Calculated properties

r²SCAN gives HgPb3STe3 (R3m) a calculated minimum vertical band gap of 0.933 eV.

HSE06 gives CuInSnSe4 (I-4) a calculated minimum vertical band gap of 1.458 eV.

r²SCAN+D3(BJ)-ATM predicts that NaAg4Cl5 (I4/mmm) has a calculated minimum vertical band gap of 2.964 eV.

r²SCAN predicts that HfTi3O8 (C222) has a calculated minimum vertical band gap of 2.677 eV.

r²SCAN+rVV10 gives MgCdZnSe3 (R3m) a calculated minimum vertical band gap of 1.644 eV.

r²SCANh+SOC gives MgLaCuP2 (P3m1) (-2.4% (11-20) biaxial strain) a calculated minimum vertical band gap of 1.874 eV, a total energy per atom referenced to zero strain of 12.91 meV/atom and an average in-plane stress (σxx + σyy)/2 (tensile > 0) of -4.320 GPa.

AM05 predicts that CAS2 (CaAl2Si2O8) (P-3) has a calculated minimum vertical band gap of 4.992 eV.

GLLB-SC predicts that B3N2P (I-4m2) (+4.5% strain along the [100] axis, no transverse cell relaxation) has a calculated minimum vertical band gap of 2.041 eV.

HSE06 gives tetragonal silver indium sulfide (biaxially strained by -4.5% in the (001) plane, cell otherwise fixed) a calculated minimum vertical band gap of 1.629 eV. Measurements on unstrained AgInS2 (chalcopyrite, I-42d) find a band gap of 1.87 eV (300 K).

HSE06 gives ThNF (R-3m) (+2.25% biaxial strain in the (0001) plane, other dimensions held) a calculated minimum vertical band gap of 3.297 eV, a total energy per atom referenced to zero strain of 16.57 meV/atom and an average in-plane stress (σxx + σyy)/2 (tensile > 0) of 7.111 GPa. Measurements on unstrained ThNF (R-3m) find a band gap of 3.0 eV (approximate experimental value).

HSE06 predicts that KSeO2H (P21/m) (on the lattice of KSeO2F) has a calculated minimum vertical band gap of 4.142 eV.

DD-r²SCANH predicts that InGaAl2N4 (Pmm2) has a calculated minimum vertical band gap of 3.556 eV.